Calculations on ScCu₂ (space group I4/mmm) with PBE0 yield a ΔEf of -0.26 eV atom⁻¹.

With HLE17, we obtain for CsDyZnTe₃ (space group Cmcm) (geometry: r2SCAN-rVV10) (remark: 4f levels left out) a computed minimum direct band gap of 1.91 eV. In experiments on it, the band gap is 2.12 eV (approximate value).

With BLYP, we obtain for FeTe₂O₅Br (space group P2₁/c) (remark: it relaxed far from the starting structure) a computed minimum direct band gap of 0.98 eV.

With revPBE+D3, we obtain for zircon-type yttrium orthovanadate a highest Γ phonon frequency (with NAC) of 940 cm⁻¹.

With vdW-DF2, we obtain for half-Heusler LuPtBi a cell length a of 6.882 Å. Measurements on LuPtBi (F-43m) find a = 6.586 Å (295 K, powder X-ray diffraction refinement).

Calculations on chalcopyrite cadmium silicon arsenide (space group I-42d) with HSE yield a cell length a of 5.917 Å and a c lattice constant of 10.954 Å. Measurements on it find a = 5.884, c = 10.882 Å (chalcopyrite, 298 K).

With vdW-DF3-opt2, we obtain for B2 ruthenium aluminide a G_iso of 109 GPa, a polycrystalline elastic modulus E of 280 GPa, an isotropic Poisson's ratio of 0.282, a C11 of 330 GPa, a C12 of 155 GPa and a C13 of 155 GPa. Measurements on it find a shear modulus of 106 GPa (polycrystal, experimental column of Table 8), a Young's modulus of 267 GPa (B2) and a Poisson's ratio of 0.28 (polycrystal, experimental column of Table 8).

Calculations on rhombohedral bismuth telluride (space group R-3m) with r²SCAN yield a bulk modulus B0 of 18 GPa. Experimentally, it has a bulk modulus of 37.4 GPa (at room temperature).

Calculations on vacancy-ordered double perovskite cesium hexabromostannate with RPBE yield a mean atomic volume of 46.2 Å³ per atom.

With DFT-LDA, we obtain for L21 Pd₂MnSn a spin moment per Mn atom of 3.71 μB. Experiment gives Pd2MnSn (Fm-3m) an ordered moment of 4.23 μB (for Mn, magnetic and neutron diffraction study).

Calculations on Ti₂CS MAX phase with vdW-DF-cx yield a ΔEf of -1.42 eV atom⁻¹.

With GGA-PBEsol, we obtain for rutile manganese(II) fluoride (space group P4₂/mnm) (remark: in its own antiferromagnetic order) a magnetization M of 0.00 Bohr magnetons per atom.